DFT results

Formula & Symmetry & System & Theory & Remark & Result & expt. \\
\hline
VCr3B2 & Fmm2, no. 42 & - & LAK & - & density of electronic states g(E) within roughly 0.4 eV on either side of the Fermi level 0.673 states/eV per atom & - \\
Ca2AuN & R-3m, no. 166 & - & HSE & - & calculated lowest direct bandgap 1.457 eV & - \\
hexagonal niobium diboride & - & +2.4% [11-20]/[0001] shear strain & r²SCAN & - & density of electronic states g(E) within roughly 0.2 eV on either side of the Fermi level 0.329 states/eV per atom; avg. Fermi velocity vF 8.529 10⁵ m/s; strain energy per atom 3.935 meV/atom; tangential stress 5.561 GPa & - \\
Mn3Ge & P6_3/mmc, no. 194 & - & SevenNet-0 (machine-learned potential) & without LO-TO splitting & highest-frequency Γ mode without LO–TO splitting 243 cm⁻¹ & - \\
ordered ScSe0.5S0.5 & P6_3/mmc, no. 194 & - & GGA-PBEsol & - & density of electronic states g(E) within roughly 0.2 eV on either side of the Fermi level 0.353 states/eV per atom; arithmetic mean of the Voigt and Reuss shear moduli 59.29 GPa; Hill-averaged Young's modulus 149.0 GPa; single-crystal elastic constant C11 155.7 GPa; single-crystal elastic constant C12 68.46 GPa; single-crystal elastic constant C13 73.25 GPa & - \\
WRu3Si4 & R3, no. 146 & +1.5% [11-20]/[1-100] shear strain & GGA-PBEsol & without LO-TO splitting & highest-frequency Γ mode without LO–TO splitting 440 cm⁻¹ & - \\
SrZn2In & F-43m, no. 216 & - & r²SCAN & without LO-TO splitting & highest-frequency Γ mode without LO–TO splitting 163 cm⁻¹ & - \\
iodine pentafluoride & Cmc2_1, no. 36 & - & rVV10 & - & volume 16.0 Å3/atom & IF5 (C2/c): volume = 15.91 Å³/atom (diffraction) \\
ordered ZnS0.8Te0.2 & P3m1, no. 156 & -3% axial strain along [1-100] at fixed cross-section & GGA-PBEsol & - & lowest Γ-point phonon frequency excluding acoustic modes (imaginary reported as negative) 21.30 cm⁻¹ & - \\
Zr2GaC & P63/mmc & - & r²SCAN+SOC & - & volume 17.0 Å3/atom & - \\
V5Al & Cmmm, no. 65 & - & r²SCAN+D3(BJ)-ATM & - & E_f -0.13 eV/atom & - \\
TiTaMo6 & Amm2, no. 38 & - & r²SCAN & - & resistivity ρ at 300 K 6.4 μΩ cm & - \\
ordered Ga0.75Al0.25P0.5Sb0.5 & R3m, no. 160 & - & LDA & - & lowest Γ-point phonon frequency excluding acoustic modes (imaginary reported as negative) 38.99 cm⁻¹ & - \\
RuAl5 & P-3m1 & - & HSE & - & lowest Γ-point phonon frequency excluding acoustic modes (imaginary reported as negative) 76.66 cm⁻¹ & - \\
Ag2CdSnSe4 & I-42m, no. 121 & - & HISS & - & calculated band gap Eg 1.07 eV & - \\
B2 RhAl & Pm-3m & - & GGA-PBEsol & doubtful: two programs disagree under PBEsol & n(193 nm) 2.222 & - \\